Calculated properties

Q: What does r²SCAN+rVV10 give for CoLaSi (P4/nmm, No. 129)?
A: The volumetric mass density is 6.35 g/cm³, the energy relative to competing phases is -67 meV per atom, the cohesive energy is 5.32 eV atom⁻¹ and the density of states at the Fermi level is 0.29 per eV per atom.

Q: What does r²SCAN+rVV10 with independent particles and HSE06's gap, at long wavelengths give for As₆Be₄Ca₃Zn₂ (P-3m1, No. 164) (gap: HSE06, wavelength: 589, thickness: 500)?
A: The zero-frequency IPA refractive index n(0) is 3.04 and the static birefringence Δn (IPA) is 0.073.

Q: What does r²SCAN+rVV10 give for F₄LaO₂Ta (I4/m, No. 87)?
A: The formation enthalpy is -3.88 eV atom⁻¹.

Task: estimate the optB86b-vdW result for AsF₅ (P6₃/mmc, No. 194).
Answer: average volume per atom 14.9 Å3/atom
In experiments on it, the volume is 15.42 Å³/atom (diffraction).

Task: estimate the HSE06 result for elpasolite Cl₆Cs₂NaY.
Answer: computed direct band gap 6.52 eV

Task: estimate the PBEsol result for Si: the Si(001) surface with 1 Cl, 1 Ge and 3 H added, structure 1fb5ae.
Answer: energy change from the start -3.48 eV

Q: What does HSE06 give for CdGa2S4 (I-42m)?
A: The computed energy gap is 2.87 eV.
When CdGa2S4 (I-4) is measured, the band gap is 3.44 eV (single crystal, photoelectric measurements).

Q: What does PBEsol give for MoS2: monolayer MoS2 with 4 O added, structure 834bca?
A: The energy change from the start is -0.65 eV.

Q: What does LDA give for ⅓ Br + ⅓ Cl + ⅓ NC on Si(111) at +3% strain?
A: The E_grafting is -0.602 eV per site, the ionisation potential is 6.57 eV and the χ is 6.29 eV.

Q: What does PBE give for Al₂Ca₂La₃Si₈ (Immm, No. 71)?
A: The computed energy gap is 0.00 eV.

Q: What does HSE06+D3 give for Mg2B3N3Te2 (P321)?
A: The computed energy gap is 3.41 eV.

Q: What does HSE06, with the vacuum from r²SCAN+rVV10 give for the (001) facet of BiBr₂Cl (C2/m, No. 12)?
A: The ionization potential from the HSE06 hybrid functional is 7.69 eV and the hybrid-functional (HSE06) electron affinity at the most stable facet is 4.11 eV.